Calculated properties

1. AlF<sub>3</sub> (aluminium fluoride) (Pm-3m), point defect H<sub>i</sub><sup>0</sup>, periodic cell with 32 atoms: r2SCAN maximum host-atom displacement Δr<sub>max</sub> 0.012 angstrom
2. NaLiNb<sub>2</sub>O<sub>6</sub> (R3): PET-OMat-S (machine-learned potential) average volume per atom 12.6 Å3/atom
3. Ti2CoCu (P21/m): EAM (force field) softest optical mode frequency at q = 0 (negative if unstable) 97.51 cm⁻¹
4. YAl2N3 (Cmc21), (110) surface, 10.0 Å film: PBEsol average nearest-neighbor distance ⟨d<sub>NN</sub>⟩ 1.926 angstrom, vertical distance between the film's topmost and bottommost nuclei 8.456 angstrom, min. internuclear distance 1.817 angstrom
5. SiGe (Pmma), (100) surface plane, 4.0 Å thick hydrogen-passivated film: PBE slab thickness between the outermost non-H nuclei 1.942 angstrom, smallest separation between two non-hydrogen atoms 2.350 angstrom
6. Al<sub>2</sub>PAs (P-4m2): r2SCAN calculated bandgap 1.57 eV
7. Mg2ZnO3 (Immm), (010) surface, 8.6 Å film: PBE+D4 EA 2.65 eV
8. β-gallium(II) selenide (P6<sub>3</sub>/mmc), sheet, 2 layers thick: PBE+D3(BJ) EA 3.97 eV [measured: GaSe (phase not stated): electron affinity = 3.35 eV]
9. HfMg (P-6m2), (11-20) surface plane, slab thickness = 7.6 Å: PBE vacuum work function 3.48 eV
10. HfZrS<sub>4</sub> (P2<sub>1</sub>/c): PBE calculated E<sub>g</sub>^dir 0.389 eV
11. CuPt-ordered Ga<sub>2</sub>PAs, point defect Sb<sub>As</sub>, 1/7 substitution: PET-OMAD-S (machine-learned potential) substitution energy E<sub>sub</sub> 0.66 eV
12. RuIr<sub>2</sub>NiAl<sub>4</sub> (R-3m), (10-10) surface plane, slab thickness = 4.8 Å: PBEsol vacuum work function 4.83 eV
13. ε-zirconium dihydride, point defect H<sub>i</sub><sup>0</sup>, periodic cell with 24 atoms: PBEsol density of states N(E) averaged over approximately E<sub>F</sub> ± 0.4 eV 0.236 states/eV per atom
14. LuF<sub>3</sub> (lutetium trifluoride) (P-3m1), (11-20) surface plane, slab thickness = 7.7 Å: HSE06 calculated bandgap 8.75 eV
15. hcp palladium: MACE-MPA-0 (machine-learned potential) average volume per atom 15.6 Å3/atom [measured: Pd (Fm-3m): volume = 14.75 Å³/atom (diffraction)]
16. BaTaSbO<sub>6</sub> (P312), (11-20) surface plane, slab thickness = 8.1 Å: PBE calculated E<sub>g</sub>^dir 2.428 eV
17. SrCaTi<sub>2</sub>O<sub>6</sub> (I-42m), point defect Sb<sub>Ti</sub>, 1/8 substitution: revPBE (remark: doubtful: the moment doesn't fit the electron count, so bands are partly filled on this k-mesh) total spin magnetic moment of the cell 0.556 μ_B, maximum local spin moment 0.113 μ_B
18. zinc-blende aluminum nitride, (110) surface plane, slab thickness = 10.8 Å: PBEsol surface energy γ 2.44 J/m²
19. Ta2O5 (Cmmm), (010) surface, 6.5 Å film: BLYP ionization energy 5.13 eV
20. CoPdSi2 (P21): PET-OMat-S (machine-learned potential) bulk modulus B 182 GPa
21. ZrSnS<sub>2</sub>Se<sub>2</sub> (Cm), sheet, 1-layer: r²SCAN+rVV10 (remark: doubtful) vacuum work function 6.27 eV
22. α-tin, (001) surface plane, 6.6 Å thick hydrogen-passivated film: PET-OMAD-S (machine-learned potential) excess energy per unit surface area vs. the bulk and free H<sub>2</sub> molecules 0.639 J/m²
23. PdNb<sub>2</sub>S<sub>6</sub> (C2/m): PET-OMAD-S (machine-learned potential) (remark: doubtful: it includes the strain energy of another functional's geometry) E<sub>f</sub> -0.90 eV/atom
24. ferroelectric lithium tantalate: r2SCAN bulk modulus B 134 GPa [measured: bulk modulus = 124.6 GPa (single crystal, 298 K, constant E, Reuss value from measured single-crystal elastic constants)]